When magnesium peroxide (Pa-3) (+3% strain along the [001] axis, no transverse cell relaxation) is calculated with AM05 (remark: without LO-TO splitting), the highest phonon wavenumber at q = 0 (without LO–TO splitting) is 900 cm^-1. We ran GGA-PBEsol on GeSiTa2Ti2 (P4mm) (remark: without LO-TO splitting) and found that its highest phonon wavenumber at q = 0 (without LO–TO splitting) is 419 cm^-1. We ran GGA-PBEsol on Ag2Cl4Zn (I-42m) and found that its incompressibility is 13 GPa. When Mg3BN3 (P4/mmm) (at 12 GPa) is calculated with HSE06, the average volume per atom is 9.8 Å³ per atom. Experiment gives Mg3BN3 (P63/mmc) at ambient pressure a volume of 12.46 Å³/atom (diffraction). When C4NbSiTi2 (P3m1) is calculated with r²SCAN, the a-axis length is 3.273 Å, the cell length c is 10.90 Å, the mass per unit volume is 4.346 g/cc and the mean nearest-neighbor separation is 1.990 Å. We ran PBEsol+D3(BJ) on GaAl3As2Sb2 (P3m1) and found that its lowest zone-center optical phonon frequency (negative if imaginary) is 39.91 cm^-1. When N4NbTa2V (P4mm) is calculated with GGA-PBEsol (remark: not the ground state; doubtful), the computed band gap is 0.00 eV. We ran rSCAN on ZrZn6 (Fm-3m) (remark: doubtful) and found that its near-Fermi-level density of states (DOS, window half-width ≈ 0.2 eV) is 0.736 states/eV per atom. When BMgRh3 (Amm2) is calculated with GGA-PBEsol, the electrical resistivity at 300 K is 13.2 μΩ cm. We ran HSE06 on Ge3S2Se2Sn3Te2 (Cm) (remark: doubtful: it includes the strain energy of another functional's geometry) and found that its enthalpy of mixing ΔH_mix from the Cm end members Sn3Ge3Se4Te2 and Sn3Ge3S4Te2 is -3.557 meV/atom. We ran r²SCAN on CsRbNa2S2 (P4mm) and found that its average volume per atom is 29.1 Å³ per atom. When IrGeTe4 (P-1) is calculated with r²SCAN, the average volume per atom is 26.6 Å³ per atom. We ran GGA-PBEsol on palladium monosilicide (P213) (with the lattice vectors of PdGa) and found that its mean nearest-neighbor separation is 2.577 Å and its mean Si-site bond distance (CN = 13) is 2.799 Å. We ran HSE06 on Pt2Se2ClF3 (P1) (on the lattice of Pt2Te2ClF3) and found that its computed band gap is 2.60 eV. We ran mBJ on MgTe (F-43m) (+2.4% uniaxial strain along [001]) and found that its computed Eg (direct) is 3.417 eV. Measurements on unstrained MgTe (F-43m) find a band gap of 3.5 eV (quoted in the Experimental column of Table 1). When AlLaO6W (P312) is calculated with PET-OMAD-S+D3(BJ) (machine-learned potential), the average volume per atom is 12.9 Å³ per atom.